Ag2Ir5 (I4/mmm) | PET-MAD-S 1.6 (machine-learned potential) | second-order elastic constant C<sub>44</sub>: 97.42 GPa | isotropic Poisson ratio (VRH): 0.270 | polycrystalline longitudinal sound velocity: 4.244 km/s | polycrystalline shear wave velocity: 2.382 km/s | elastic Debye temperature θ<sub>D</sub>: 319.4 K
LiHTe (No. 11) | r²SCAN (remark: doubtful: it relaxed to a cell whose proportions differ from the given one's by over 8%) | bulk elastic modulus: 13 GPa
Cu<sub>2</sub>PtNi (No. 47) | PET-OMAD-S (machine-learned potential) (remark: without LO-TO splitting) | maximum zone-center phonon frequency (no LO-TO splitting): 252 cm^-1
Ag2Te (P63/mmc) | PBEsol | lowest optical phonon frequency at Γ (imaginary shown as negative): 22.66 cm^-1
Nb<sub>3</sub>Co<sub>2</sub>Cu (No. 164), -2% strain applied along the [11-20] axis | PBEsol | lowest optical phonon frequency at Γ (imaginary shown as negative): 110.0 cm^-1
RuPd<sub>3</sub> (No. 221) | PBEsol | second-order elastic constant C<sub>44</sub>: 134.7 GPa | direction-averaged ω<sub>p</sub>: 7.422 eV | directionally averaged resistivity–mean free path product: 4.433 10⁻¹⁶ Ω m² | isotropic Poisson ratio (VRH): 0.316 | polycrystalline longitudinal sound velocity: 5.490 km/s | polycrystalline shear wave velocity: 2.846 km/s
La<sub>2</sub>Sc (No. 63) | MACE-MPA-0 (machine-learned potential) | volume per atom: 33 Å³/atom
Ti<sub>2</sub>GeSi<sub>2</sub> (No. 71), at the lattice parameters of Ti<sub>2</sub>PtSi<sub>2</sub> | HSEsol | theoretical band gap: 0.0 eV
1T-titanium diselenide (No. 164), +3.6% strain applied along the [11-20] axis | N12-SX | theoretical band gap: 0.0 eV [experimental value: unstrained TiSe2 (1T, normal (undistorted) phase, P-3m1): band gap 0.08 eV (single crystal, ARPES)]
HfAuZn<sub>2</sub> (No. 216) | r²SCAN | lowest optical phonon frequency at Γ (imaginary shown as negative): 112.8 cm^-1
InCuS<sub>2</sub> (No. 156) | PBEsol | theoretical lowest direct bandgap: 0.396 eV [experimental value: InCuS2 (I-42d): band gap 1.53 eV (bulk)]
Heusler ZrPd<sub>2</sub>Al, +2% biaxial strain parallel to (001) | PBEsol+SOC | theoretical band gap: 0.0 eV [experimental value: unstrained ZrPd2Al (Heusler, Fm-3m): band gap 0 eV (a metal, no gap)]
Ge<sub>2</sub>Si (No. 164), +0.75% biaxial strain parallel to (0001) | GFN1-xTB (tight binding) | E<sub>strained</sub> − E<sub>unstrained</sub>: 1.207 meV atom⁻¹ | mean in-plane stress (negative in compression): 1.093 GPa
MgHg3SeTe3 (R3m) | SOGGA | Voigt–Reuss–Hill shear modulus: 12.51 GPa | Hill-averaged Young's modulus: 34.23 GPa | second-order elastic constant C<sub>11</sub>: 64.98 GPa | second-order elastic constant C<sub>12</sub>: 35.64 GPa | second-order elastic constant C<sub>13</sub>: 30.03 GPa | second-order elastic constant C<sub>33</sub>: 66.87 GPa
Ca<sub>5</sub>VO<sub>6</sub> (No. 12), -1% strain applied along the [010] axis | MACE-MPA-0 (machine-learned potential) (remark: not the ground state; without LO-TO splitting) | maximum zone-center phonon frequency (no LO-TO splitting): 438 cm^-1
Ta<sub>2</sub>Fe<sub>2</sub>Ir<sub>3</sub>Rh (No. 69) | r²SCAN | electronic density of states near the Fermi level (within about 0.2 eV): 0.541 states/eV per atom | spin polarisation in the vicinity of the Fermi level: -40.33 % | largest local magnetic moment (spin contribution): 2.838 μ_B